Simulation summary

[vdW-DF-C09] CoNiSi2 in Pmn21, (100) surface, 6.3 Å film: calculated VBM–CBM gap = 0.0 eV
[SevenNet-l3i5 (machine-learned potential)] FeB-type TiB, (001) facet, 4.5 Å film: E_surf = 2.6 J m-2
[RPBE] beta-Sn, (110) facet, 4.1 Å film: work function φ = 4.3 eV; vs measured: Sn (β, I41/amd): work function 4.5 eV (outgassed surface, photoelectric threshold)
[DFT-PBEsol] TaNbN2 in P-6m2: density of states at the Fermi level = 0.191 states/eV per atom, Fermi velocity averaged over the Fermi surface = 4.583 10⁵ m/s, VRH shear modulus G = 223.3 GPa, Young's modulus (Voigt–Reuss–Hill average) = 553.2 GPa, C11 = 654.9 GPa, C12 = 224.9 GPa
[DFT-PBE] TaMoN2 in P3m1, neutral V_Mo (site 1 of 2), 32-atom cell: average nearest-neighbor outward relaxation at the defect site = 0.046 Å, maximum host-atom displacement = 0.164 Å
[DFT-PBE] ordered Ta0.5Nb0.5Al3 in C2/m, (010) facet, 7.7 Å film: work function φ = 4.1 eV
[SevenNet-0 (machine-learned potential)] HfZrNbN3 in P3m1, (11-20) surface, 9.5 Å film: E_surf = 1.9 J m-2
[DFT-r2SCAN] Al2GeSiO7 in Cm, Sb substituting for Si, 1 in 4: calculated widest band gap in the vicinity of the Fermi level = 1.811 eV, calculated E_LUMO − E_HOMO = 1.135 eV
[DFT (LDA)] ZrPI in P3m1, freestanding sheet, 2 layers: hole eff. mass (directional harmonic avg.) = 0.337 m₀
[SevenNet-l3i5 (machine-learned potential)] ordered MgSn0.25Ge0.25Si0.5O3 in P1: mean atomic volume = 12 Å3/atom
[DFT (LDA)] alpha-quartz GeO2 in P3_121, In_Ge, 1 in 9 (remark: doubtful: it includes the strain energy of another functional's geometry): ΔE_sub = 3.1 eV
[SevenNet-l3i5 (machine-learned potential)] ordered Ge0.375Si0.625 in R3m, Ga_Si (site 2 of 5), 1 in 20: ΔE_sub = 0.1 eV
[r2SCAN+rVV10] ordered NiGe0.5Si0.5 in Pmc2_1: density of states at the Fermi level = 0.277 states/eV per atom
[PET-OMat-S (machine-learned potential)] spinel MgRh2O4 in Fd-3m, neutral Mg vacancy, 28-atom cell, from the pure elements: E_f = 4.3 eV
[DFT-PBE] InS, freestanding sheet: valence band maximum below the vacuum level = 6.4 eV
[MACE-MPA-0 (machine-learned potential)] ordered Mg0.25Cd0.5Zn0.25Te in Cm: formation energy per atom = -0.6 eV/atom
[DFT-PBE] HfZrC2 in P4/mmm, (110) surface, 4.7 Å film (remark: doubtful: it includes the strain energy of another functional's geometry): E_surf = 1.7 J m-2
[DFT-PBEsol] LiFeP in P4/nmm, (100) facet, 3.6 Å film (remark: doubtful): DOS within ~0.2 eV of EF = 1.025 states/eV per atom
[vdW-DF-C09] ordered InSe0.5S0.5 in P3m1, freestanding sheet, 4 layers: hole eff. mass (directional harmonic avg.) = 2.010 m₀
[DFT-PBEsol] TiS2, freestanding sheet: E_vac − E_CBM = 6.1 eV
[DFT-PBE] NbP in I4_1md, (110) facet, 8.2 Å film: valence band maximum below the vacuum level = 3.9 eV
[PBE+D3(BJ)] ZrSnTe4 in P2/m, neutral Sn interstitial, 24-atom cell: maximum host-atom displacement = 0.295 Å
[BLYP] Ti4TaSiGe6 in P2: DOS within ~0.4 eV of EF = 0.554 states/eV per atom
[r2SCAN+D3(BJ)] ordered Ta0.25Nb0.75S2 in P-3m1: DOS within ~0.4 eV of EF = 0.502 states/eV per atom, maximum zone-centre phonon frequency ω_max of the modelled cell = 396.2 cm^-1, mixing energy relative to TaS2 and NbS2 in the P-3m1 structure = -2.317 meV atom⁻¹
[DFT-r2SCAN] Ta8C5 in R-3m, neutral V_Ta (3-fold site), 26-atom cell, Ta-rich: E_f = 3.0 eV
[DFT-PBE] Pt6Ta2Si in P-6 (remark: doubtful: it includes the strain energy of another functional's geometry): formation energy per atom = -0.5 eV/atom
[DFT (LDA)] TaW in Cmme, (010) surface, 6.9 Å film: work function φ = 5.1 eV
[rSCAN] VS2 in P-3m1: DOS within ~0.2 eV of EF = 0.681 states/eV per atom, Fermi velocity averaged over the Fermi surface = 3.402 10⁵ m/s
[MACE-MPA-0 (machine-learned potential)] CuPt-ordered In0.5Al0.5P in R3m, Ge_P (next to 3 Al and 1 In), 1 in 14: ΔE_sub = 1.1 eV
[DFT-PBEsol] tetragonal SrTiO3 in I4/mcm, (100) facet, 5.5 Å film: valence band maximum below the vacuum level = 5.6 eV; vs measured: SrTiO3 (cubic perovskite, Pm-3m): ionisation energy 7.5 eV ((001) face, photoelectron spectroscopy)
[DFT-PBEsol] TiNb2CN2 in Imm2: lattice parameter along the a axis = 3.066 Å, lattice parameter b = 4.338 Å, unit-cell parameter c = 9.299 Å
[HSE06@PBE] LiBGeO4 in I-4, neutral V_B, 35-atom cell: calculated widest band gap in the vicinity of the Fermi level = 3.510 eV, calculated E_LUMO − E_HOMO = 2.366 eV, total magnetic moment per cell = 3 μB, maximum local spin moment = 0.393 μB